Computed values

At the DFT-r2SCAN level, Ag₃O [P3̄1m, no. 162] shows a mean linear thermal expansion at 300 K of 16.1 ppm/K, a fully quasi harmonic thermal expansion at 300 K of 18.0 ppm/K, a mean Gruneisen parameter at 300 K of 2.04, a thermal pressure at 300 K of 5.2 MPa/K, a zero point swelling of 0.60 % of volume and a volume at 300 K of 15.50 Å³/atom. In the lab, Ag3O (P-31m) shows a volume of 15.16 Å³/atom (diffraction). At the DFT-r2SCAN level, wurtzite ZnS [P63mc] shows a mean linear thermal expansion at 300 K of 7.2 ppm/K, a mean linear thermal expansion from 300 to 1000 K of 8.1 ppm/K, a fully quasi harmonic thermal expansion at 300 K of 7.4 ppm/K, a mean Gruneisen parameter at 300 K of 0.87, a thermal pressure at 300 K of 1.7 MPa/K and a zero point swelling of 0.53 % of volume. Experimentally, it has a linear thermal expansion coefficient of 6.2 10⁻⁶/K (wurtzite 2H, 298 K, average coefficient). Experimentally, ZnS (phase not stated) has a Grüneisen parameter of 0.63 (298 K).